DFT results

crystal & symmetry & functional & magnetic moment [μ_B/atom] & observed \\
\hline
orthorhombic CoPd & Pmma, orthorhombic & DFT (r2SCAN) & 1.2 & CoPd (alloy, Fm-3m): saturation moment per atom = 1.165 μB (magnetic induction) \\